Compound	Space group	System	experiment	Functional	Remark	Result
ordered LaTa₀.₅Nb₀.₅O₄	C2	(100) in-plane biaxial strain of -2.25%	-	HSE06@PBE	-	theoretical smallest valence-to-conduction band gap at the same k-point 5.859 eV
Al₂Ti₅C₃ MAX phase	-	-	-	GGA-PBEsol	-	formation energy per atom -0.81 eV atom⁻¹
ordered Sn₀.₇₅Si₀.₂₅O₂	Immm	biaxially strained by +2.25% in the (001) plane, cell otherwise fixed	-	rSCAN	-	directionally averaged hole effective mass (harmonic mean) 1.505 m₀
Cr₂In₂Cs₂O₇	P3̄1m	-	-	PBE+U	-	net spin moment 0.46 Bohr magnetons per atom
Al₂NiNb	I4̄m2	ε_[100] = -1%, uniaxial	-	WC	-	DOS within ~0.2 eV of EF 0.866 states/eV per atom; average Fermi velocity 2.863 10⁵ m/s
ordered In₀.₂Ga₀.₂Al₀.₆P	Imm2	biaxially strained by +2.4% in the (010) plane, cell otherwise fixed	-	GGA-PBEsol	-	directionally averaged hole effective mass (harmonic mean) 0.289 m₀; strain energy per atom 14.15 meV/atom; avg. in-plane stress (+ = tension) 4.283 GPa
Al₂LuLaO₆	P3̄m1	-	-	GGA-PBEsol	-	formation energy per atom -3.18 eV atom⁻¹
ordered Li₃OCl₀.₅Br₀.₅	P4/mmm	(001) in-plane biaxial strain of +2%	-	GGA-PBEsol	doubtful	directionally averaged hole effective mass (harmonic mean) 1.124 m₀
Ni₂Fe₃	P4/mmm	(001) in-plane biaxial strain of +2.4%	unstrained Fe0.6Ni0.4 (alloy, Fm-3m): saturation moment per atom = 1.8 μB (experimental value quoted from Swartzendruber et al.)	GGA-PBE	-	net spin moment 1.85 Bohr magnetons per atom
InGa2P3	P3m1	-3.6% biaxial strain in the (11-20) plane	-	rSCAN	-	theoretical smallest valence-to-conduction band gap at the same k-point 1.125 eV
Co₃Rh	Cmmm	(010) in-plane biaxial strain of -0.8%	-	GGA-PBEsol	-	DOS within ~0.2 eV of EF 1.324 states/eV per atom; spin polarisation near the Fermi level -56.11 %; maximum local spin moment 1.897 μB
ordered Sn₀.₅Si₀.₅O₂	P2	-	-	mBJ	-	directionally averaged hole effective mass (harmonic mean) 7.518 m₀
ordered W₀.₅Mo₀.₅S₁.₇₅Se₀.₂₅	Cm	(100) in-plane biaxial strain of +2.4%	-	PBE+D3(BJ)	-	maximum distance from S to its first-shell neighbors 2.428 Å; ε⊥ (normal to the (100) plane) -0.788 %
AlLa₆Mg	P4/mmm	-	-	r2SCAN+D3(BJ)-ATM	-	formation energy per atom -0.13 eV atom⁻¹
InCuCo₂	P3m1	-	-	PET-OMat-S (machine-learned potential)	-	atomic volume 14.2 Å^3/atom
Na	Im3̄m	-	shear modulus = 1.7 GPa (295 K, acoustic), Young's modulus = 6.79 GPa (bcc), C11 = 7 GPa (bcc, single crystal, 298 K), C12 = 6.22 GPa (bcc, single crystal)	GGA-PBEsol	-	DOS within ~0.2 eV of EF 0.456 states/eV per atom; average Fermi velocity 10.68 10⁵ m/s; shear modulus (VRH average) 2.77 GPa; E_VRH 7.44 GPa; elastic stiffness constant C11 8.88 GPa; elastic stiffness constant C12 7.54 GPa
cubic PbTiO3	Pm-3m	on the lattice of BaTiO3	unstrained PbTiO3 (P4mm): Debye temperature = 337 K (polycrystal, calorimetric, specific heat)	PET-OMat-S (machine-learned potential)	-	longitudinal sound velocity vl (polycrystalline) 5.621 km s⁻¹; aggregate shear-wave velocity VS 3.180 km s⁻¹; Debye temperature from elastic constants 446.4 K
MoHfN₂	P3̄m1	-	-	r²SCAN	-	unit-cell edge length a 2.958 Å; lattice parameter c 5.754 Å; crystal density 11.52 g/cm^3; avg. NN distance rNN 2.229 Å; shortest bond length from N to its first coordination sphere 2.225 Å; maximum distance from N to its first-shell neighbors 2.241 Å
ordered Sc₀.₅In₀.₅N	R3̄m	biaxially strained by +3% in the (101̄0) plane, cell otherwise fixed	-	GGA-PBEsol	doubtful	strain energy per atom 28.47 meV/atom
PbLa₂S₄	I4̄2d	-	-	PET-OMAD-S (machine-learned potential)	-	atomic volume 23.6 Å^3/atom
B1 ZnO	-	ε_[110] = +2%, uniaxial	-	GGA-PBEsol	-	wavenumber of the lowest-lying optical phonon at the Brillouin zone centre (negative if imaginary) 202.0 cm⁻¹
ordered W₀.₅Mo₀.₅O₂	P6̄m2	-	-	mBJ	-	me* 0.67 m₀
L10 NiFe	P4/mmm	+3.6% shear strain between [110] and [001]	unstrained Fe0.5Ni0.5 (alloy, Fm-3m): saturation moment per atom = 1.56 μB (single crystal, 300 K, disordered, volume magnetization)	GGA-PBEsol	-	net spin moment 1.57 Bohr magnetons per atom
TiSi₂O₆	C2	-	-	LAK	-	theoretical E_gap 4.80 eV
HfCl₄	P2/c	-	-	DFT-LDA	-	theoretical E_gap 3.77 eV
TlInCu₂Co₂	P6̄m2	-	-	AM05	doubtful: it includes the strain energy of another functional's geometry	formation energy per atom 0.34 eV atom⁻¹
MgCl₂	Ibam	-	-	DFT-LDA	-	me* 0.63 m₀
Ag2FBr	P4/nmm	-	-	PET-MAD-S 1.6 (machine-learned potential)	without LO-TO splitting	highest Γ-point phonon frequency 387 cm⁻¹
CSi₇	R3	biaxially strained by +1.6% in the (0001) plane, cell otherwise fixed	-	GGA-PBEsol	-	DOS within ~0.2 eV of EF 0.137 states/eV per atom; strain energy per atom 5.847 meV/atom; avg. in-plane stress (+ = tension) 3.721 GPa
M'-TaLuO₄	P2/c	-	-	r²SCAN	-	mean distance d_avg of the 8 nearest atoms from the Lu site 2.341 Å
monoclinic ZrO2	P21/c	+1.6% biaxial strain in the (010) plane	-	rev-vdW-DF2	doubtful	directionally averaged hole effective mass (harmonic mean) 2.574 m₀
AlInO₃	Cm	(001) in-plane biaxial strain of -2%	-	revPBE+D3	-	theoretical smallest valence-to-conduction band gap at the same k-point 1.812 eV